{"formula": "SrCaO4", "sg": "C2", "xc": "DFT (r2SCAN)", "a [Å]": 7.021, "b [Å]": 3.741, "cell length c [Å]": 7.241, "mass density [g cm⁻³]": 3.802, "mean nearest-neighbour (NN) spacing [Å]": 1.819, "angle between the a and c axes of the conventional cell [degrees]": 118.3}
{"formula": "C2H8FN4O4P", "sg": "Cc", "case": "-0.5% axial strain in the [001] direction", "measured": "C2H8FN4O4P (Cc): a = 6.657, b = 6.995, c = 16.288 Å (single crystal, 119.8 K, single-crystal X-ray diffraction, on the paper's own axes)", "xc": "HSE06+D3", "a [Å]": 6.557, "b [Å]": 6.969, "cell length c [Å]": 16.25, "mass density [g cm⁻³]": 1.822, "mean nearest-neighbour (NN) spacing [Å]": 1.151, "shortest bond length from F to its first coordination sphere [Å]": 1.572}
{"formula": "La2PdZnO6", "sg": "R-3", "xc": "DFT (PBEsol)", "a [Å]": 5.661, "cell length c [Å]": 13.15, "mass density [g cm⁻³]": 7.447, "mean nearest-neighbour (NN) spacing [Å]": 2.076}
{"formula": "C14H8S6", "sg": "P21/c", "measured": "a = 7.829 Å (single crystal, 298.1 K, single-crystal X-ray diffraction, on the paper's own axes)", "xc": "r²SCAN+D3(BJ)", "a [Å]": 7.713, "b [Å]": 6.070, "cell length c [Å]": 31.12, "mass density [g cm⁻³]": 1.706, "mean nearest-neighbour (NN) spacing [Å]": 1.280, "angle between the a and c axes of the conventional cell [degrees]": 99.99}
{"formula": "MgTi2C", "sg": "R-3m", "xc": "DFT (r2SCAN)", "a [Å]": 3.090, "cell length c [Å]": 22.28, "mass density [g cm⁻³]": 3.569, "mean nearest-neighbour (NN) spacing [Å]": 2.355}
{"formula": "Pt6GeSi2", "sg": "Fmmm", "xc": "DFT (r2SCAN)", "a [Å]": 5.599, "b [Å]": 6.050, "cell length c [Å]": 16.85, "mass density [g cm⁻³]": 15.12, "mean nearest-neighbour (NN) spacing [Å]": 2.484}
{"formula": "ZrNi2Si3", "sg": "I4/mmm", "xc": "DFT (r2SCAN)", "a [Å]": 3.785, "cell length c [Å]": 23.34, "mass density [g cm⁻³]": 5.817, "mean nearest-neighbour (NN) spacing [Å]": 2.340}
{"formula": "Cs4BeAs2", "sg": "R-3m", "xc": "hybrid DFT (HSE06)", "a [Å]": 6.223, "cell length c [Å]": 27.36, "mass density [g cm⁻³]": 3.749, "mean nearest-neighbour (NN) spacing [Å]": 2.993}
{"formula": "Mg5Y", "sg": "Cmmm", "xc": "DFT (r2SCAN)", "a [Å]": 4.547, "b [Å]": 13.39, "cell length c [Å]": 4.794, "mass density [g cm⁻³]": 2.394, "mean nearest-neighbour (NN) spacing [Å]": 3.141, "shortest interatomic distance involving Mg [Å]": 3.016}
{"formula": "Sc3C2", "sg": "P-3m1", "xc": "DFT (r2SCAN)", "a [Å]": 3.366, "cell length c [Å]": 8.483, "mass density [g cm⁻³]": 3.170, "mean nearest-neighbour (NN) spacing [Å]": 2.242}
{"formula": "Ti5VAlC3", "sg": "R3m", "case": "+0.5% axial strain in the [0001] direction", "xc": "DFT (PBEsol)", "a [Å]": 3.001, "cell length c [Å]": 48.66, "mass density [g cm⁻³]": 4.636, "mean nearest-neighbour (NN) spacing [Å]": 2.234, "shortest bond length from Ti to its first coordination sphere [Å]": 2.046, "longest Ti–neighbour distance in the first coordination sphere [Å]": 2.167}
{"formula": "C6H15Cl3CuN2O", "sg": "Pna21", "case": "under 0.5 GPa", "measured": "C6H15Cl3CuN2O (Pna21): a = 15.847, b = 7.682, c = 8.976 Å (93 K, diffraction, on the paper's own axes)", "xc": "rVV10", "a [Å]": 15.84, "b [Å]": 7.461, "cell length c [Å]": 8.900, "mass density [g cm⁻³]": 1.902, "mean nearest-neighbour (NN) spacing [Å]": 1.242, "shortest bond length from O to its first coordination sphere [Å]": 0.996}